Experimentally, Cs3Sb2Cl9 (P321) has an optical gap of 2.86 eV (single crystal, 295 K, UV-vis absorption edge). According to PBE0, alpha-Cs3Sb2Cl9 (P321) has a calculated energy gap of 3.73 eV.

Experiment gives Y3Ga5O12 (Ia-3d) a band gap of 6.6 eV (garnet, 298 K). At the G0W0 from PBE level, Y3Ga5O12 (Ia-3d) (on the r2SCAN structure) shows a calculated energy gap of 5.70 eV.

According to PBE, CdSb (Pbca) has a bulk modulus B_0 of 39 GPa.

In experiments on PtPb (P63/mmc), the volume is 21.49 Å³/atom (diffraction). According to PET-MAD (a learned potential that was trained on r2SCAN), at its own relaxed structure and not DFT's, NiAs-type PtPb has a volume per atom of 22.5 A^3/atom.

According to r2SCAN+rVV10, zirconium disilicide (Cmcm, No. 63) has a single-crystal elastic constant C33 of 302 GPa, a single-crystal elastic constant C44 of 112 GPa and a single-crystal elastic constant C66 of 117 GPa.

When KInSe2 (C2/c) is measured, the volume is 31.17 Å³/atom (diffraction). At the SCAN level, KInSe2 (C2/c, No. 15) shows a volume per atom of 31.8 A^3/atom.

Experiment gives Mg3Al2Si3O12 (Ia-3d) a bulk modulus of 173 GPa (pyrope). According to PET-MAD, Reuss's bound at 300 K, on a structure that the potential relaxed and DFT didn't, pyrope (Mg3Al2Si3O12) has a bulk modulus B_0 of 158 GPa.

At the B3LYP level, portlandite calcium dihydroxide shows a calculated energy gap of 6.07 eV.

According to r2SCAN, ScOs2 (P6_3/mmc, No. 194) has a volume per atom of 16.5 A^3/atom.

As measured, Si3N4 (Fd-3m) has a band gap of 4.8 eV (cubic spinel, powder, soft X-ray absorption and emission spectroscopy). According to G0W0 from r2SCAN, gamma-trisilicon tetranitride (on the r2SCAN structure) has a calculated energy gap of 5.45 eV.

When SrB6 (Pm-3m) is measured, the band gap is 1.15 eV (cubic hexaboride, single crystal, ARPES). According to PBE, SrB6 (Pm-3m) has a calculated energy gap of 0.00 eV.

According to PBE+U, YVO4 (I41/amd) has a high-frequency relative permittivity of 4.20.

In experiments on CdIn2S4 (Fd-3m), the volume is 22.48 Å³/atom (diffraction). At the PBEsol level, cadmium thioindate (Fd-3m, No. 227) shows a volume per atom of 22.8 A^3/atom.

According to r2SCAN, Hf5Sn3 (P63/mcm) has a formation energy of -0.44 eV per atom.

In the lab, MnPd (CuAuI type, P4/mmm) shows an ordered moment of 4.4 μB (for Mn, 298 K, neutron diffraction). At the vdW-DF2 level, MnPd (Pm-3m, No. 221) shows a spin moment at the Mn site of 3.85 μ_B.

At the CAM-B3LYP level, Ba2V4Te3O18 (C2/c, No. 15) (on the r2SCAN structure) shows a calculated smallest direct gap of 7.29 eV.

Measurements on CsLu7Se11 (Cmce) find a volume of 28.19 Å³/atom (293 K, diffraction). According to PBEsol, CsLu7Se11 (Cmce, No. 64) has a volume per atom of 27.5 A^3/atom.

At the revTPSS level, vanadium trichloride (R-3, No. 148) (remark: it relaxed far from the starting structure) shows a magnetization M of 0.50 μ_B/atom.

Experimentally, Nd3Ga3Ge2O10S3 (P-62c) has a = 10.016, c = 7.337 Å (hexagonal, single crystal). According to RPBE, Nd3Ga3Ge2O10S3 (P-62c, No. 190) has a lattice parameter a of 10.300 angstrom and a c of 7.485 angstrom.

Measurements on CuCrO2 (R-3m) find a formation enthalpy of -670.8 kJ/mol (delafossite 3R, powder, 298 K, third-law analysis of literature emf data with measured heat capacity). At the BLYP level, CuCrO2 (R-3m) shows a formation energy of -1.59 eV per atom.

According to r2SCAN, orthorhombic lithium gallium disulfide has a crystal cohesive energy of 3.76 eV per atom.

Experiment gives Sr(NO3)2 (Pa-3) a formation enthalpy of -233.8 kcal/mol (298 K). According to r2SCAN+D3, strontium dinitrate (Pa-3, No. 205) has a formation energy of -1.21 eV per atom.

At the MACE-MPA-0 (a learned potential that was trained on PBE), at its own relaxed structure and not DFT's level, Rh2VSn (I4/mmm) shows a formation energy of -0.43 eV per atom.

According to HSE06, dilead trioxide (P2_1/c, No. 14) (on the r2SCAN structure) has a calculated energy gap of 2.00 eV.